Q: What does r2SCAN+D3(BJ)-ATM give for CdZnSe2 in R3m?
A: The calculated VBM–CBM gap is 1.2 eV.
As measured, CdZnSe2 (alloy, F-43m) has a band gap of 2.1 eV (experimental value quoted from Adachi's 2009 compilation).

Q: What does RPBE give for PtAu in P-6m2?
A: The formation energy from the elements is 0.0 eV per atom.

Q: What does r2SCAN+SOC give for rock-salt VN?
A: The V/N is 9 Å^3/atom.
When it is measured, the volume is 8.79 Å³/atom (diffraction).

Q: What does DFT (LDA) give for ordered Hf0.5Zr0.5O2 in Pc (ε_biax = +1.6% in the (001) plane)?
A: The calculated VBM–CBM gap is 3.7 eV.

Task: estimate the DFT-PBEsol result for Al5Ir in R-3c (ε_biax = -0.8% in the (0001) plane).
Answer: out-of-plane strain normal to (0001) 0.857 %

Task: estimate the PBE+D3 result for zinc-blende CdS in F-43m.
Answer: energy relative to wurtzite 0.47 meV/atom

Task: estimate the CHGNet 0.3.0 (machine-learned potential) result for FeMnTi2 in P4/mmm (ε_biax = +2.25% in the (001) plane).
Answer: lowest zone-center optical phonon frequency (negative if imaginary) 123.4 cm⁻¹

Q: What does DFT-r2SCAN give for NiCu2Al5 in Pmm2?
A: The calculated VBM–CBM gap is 0.0 eV.